The (010) facet of monoclinic zinc tungsten oxide (P21/c) (slab thickness = 11.7 Å) was studied in GAM (remark: doubtful: it includes the strain energy of another functional's geometry), where its surface energy equals -0.2 J/m^2.
The (010) facet of monoclinic Pd6AuSb2 (C2/m) (slab thickness = 8.3 Å) was studied in DFT-r2SCAN, where its mean density of states in a window of roughly ±0.2 eV centred on EF equals 0.470 states/eV per atom.
Within HSEsol, monoclinic ordered Mg0.5Cd0.25Zn0.25Te (Cm) is found to have a calculated VBM–CBM gap of 2.2 eV.
The (110) facet of tetragonal V2Pt3Zn (P4/mmm) (slab thickness = 3.8 Å) was studied in BLYP, where its mean density of states in a window of roughly ±0.2 eV centred on EF equals 1.179 states/eV per atom.
Within PET-OMat-S (machine-learned potential), the neutral boron interstitial in tetragonal Sr2Mg3GaSn4 (P-4m2) (30-atom supercell, referenced to the pure elements) is found to have an energy of formation of 2.3 eV.
Within r2SCAN+rVV10, cubic K2NaCrF6 (Fm-3m) (remark: doubtful: it includes the strain energy of another functional's geometry) is found to have a heat of formation of -3.2 eV/atom.
Within vdW-DF3-opt1, As substituting for P in SrPdP (P63/mmc) (1 in 8) is found to have a ΔE_sub of 0.2 eV.
Within DFT-r2SCAN, orthorhombic ordered In0.4Ga0.6As0.6Sb0.4 (Imm2) is found to have an atomic volume of 27 Å³ per atom.
The (010) facet of monoclinic Ga3Al2NP4 (Cm) (slab thickness = 3.7 Å) was studied in SevenNet-0 (machine-learned potential), where its surface energy equals 0.5 J/m^2.
Within TASK, hafnium on the magnesium site in orthorhombic magnesium silicon nitride (Pna21) (on 1 of 8 sublattice sites) is found to have a net μ_spin per cell of 2 μ_B and a highest spin magnetic moment among all atomic sites of 1.173 μ_B.
Within HSE12s, tetragonal Nb2WSi2 (P4/mbm) is found to have a calculated VBM–CBM gap of 0.0 eV.
The (100) facet of orthorhombic perovskite lutetium cobalt oxide (slab thickness = 8.1 Å) was studied in DFT-r2SCAN, where its surface energy equals 1.9 J/m^2.
A neutral missing scandium atom (site 3 of 3) in rhombohedral Sc5N4 (R-3m) (36-atom host supercell, N-rich regime) was studied in SevenNet-0 (machine-learned potential), where its energy of formation equals 1.6 eV.
Within DFT-HSE06, the (10-10) surface of Ag3ZnAl6 (P-3m1) (10.2 Å film) is found to have a mean density of states in a window of roughly ±0.2 eV centred on EF of 0.318 states/eV per atom.
MnFePt4Ga2 (P4/mmm) was studied in DFT-r2SCAN (remark: doubtful), where its mean density of states in a window of roughly ±0.4 eV centred on EF equals 0.402 states/eV per atom.
Within DFT-r2SCAN, phosphorus on the sulfur site (site 2 of 3) in monoclinic Cr5S8 (C2/m) (on 1 of 16 sublattice sites) (remark: not the ground state) is found to have a mean density of states in a window of roughly ±0.4 eV centred on EF of 0.251 states/eV per atom, a spin polarization near the Fermi level of 88.06 %, a net μ_spin per cell of 27 μ_B and a highest spin magnetic moment among all atomic sites of 2.956 μ_B.
monoclinic Ca2ZnGa6 (C2/m) was studied in DFT-PBEsol (remark: without LO-TO splitting), where its top zone-centre optical mode equals 219 1/cm.
The (10-10) facet of trigonal SrCa2O3 (P-3m1) (slab thickness = 6.0 Å) was studied in DFT-HSE06, where its surface energy equals 1.9 J/m^2.
A neutral indium-on-palladium antisite defect (next to 4 In and 8 Pd) in tetragonal Pd5AuIn2 (I4/mmm) (32-atom supercell, referenced to the pure elements) was studied in DFT-PBEsol, where its energy of formation equals -0.9 eV.
monoclinic AuAg2Sn4 (C2/m) was studied in MS-PBEl, where its calculated VBM–CBM gap equals 0.0 eV.
Within r2SCAN+D3(BJ)-ATM, bismuth on the selenium site (next to 1 Sn and 2 Ta) in monoclinic VSn2TaSe8 (P2/m) (on 1 of 16 sublattice sites) (remark: doubtful: it includes the strain energy of another functional's geometry) is found to have a ΔE_sub of 1.0 eV.
tetragonal scheelite bismuth vanadium tetraoxide (I41/a) was studied in DFT-HSE06, where its atomic volume equals 13 Å³ per atom. As measured, BiVO4 (Pbcn) has a volume of 13.51 Å³/atom (diffraction).
tetragonal Y4ScAu5 (P4/mmm) was studied in SevenNet-l3i5 (machine-learned potential), where its G_Hill equals 21.42 GPa, its Young's modulus (Voigt–Reuss–Hill average) equals 59.45 GPa, its elastic constant C11 equals 107.5 GPa, its elastic constant C12 equals 74.11 GPa, its elastic constant C13 equals 78.75 GPa and its elastic constant C33 equals 117.3 GPa.
Bismuth on the sulfur site in tetragonal PtRh2S4 (I41/amd) (on 1 of 16 sublattice sites) was studied in SevenNet-l3i5 (machine-learned potential) (remark: doubtful), where its ΔE_sub equals 0.8 eV.